Computed values

According to HSE06, LaLuTiO$_{5}$ in Pnma has a computed least direct gap of 5.22 eV, a density of 6.51 g/cm³ and an energy above competing phases of 22 meV/atom. According to RPBE, CsNi$_{10}$Ge$_{6}$ in P4/mmm (remark: on (001)) has a potential of zero charge in RPBE of -1.67 V and a double layer's capacitance in RPBE of 12.5 μF/cm². According to GGA-PBEsol, the (10-10) surface of Pt2ZrAl in P63/mmc has a surface energy of 2.14 J/m2. According to r²SCAN, Ir$_{4}$Zn$_{2}$GaSi in R$\bar{3}$m has a volume of 13.3 Å³/atom. At the r²SCAN level, the (10-12) surface of BaAuGe in P63/mmc shows a surface energy of 0.60 J/m2. At the r²SCAN level, Pd$_{6}$InSnB in F$\bar{4}$3m shows a computed band gap of 0.00 eV. Measurements on Ba3Fe2O5Br2 (I213) find a volume of 20.86 Å³/atom (diffraction). According to r²SCAN+U+rVV10, Ba$_{3}$Fe$_{2}$O$_{5}$Br$_{2}$ in I2$_{1}$3 has a volume of 21.1 Å³/atom. According to r²SCAN+rVV10, the (102) surface of AgCdZnAlS$_{4}$ in I$\bar{4}$ has a surface energy of 0.67 J/m2. At the HSE06 level, Zr2N2Se in P63/mmc shows a formation energy of -1.80 eV/atom. At the r²SCAN+rVV10 level, BaLa$_{3}$Sb$_{3}$ in R3c shows a bulk modulus of 47 GPa. According to r²SCAN, ZrNiPd$_{2}$ in P6$_{3}$/mmc has a shear modulus of 84 GPa and a Young's modulus of 220 GPa. At the HSE06 level, BaSi$_{3}$O$_{7}$ in P2$_{1}$ shows a formation energy of -3.00 eV/atom.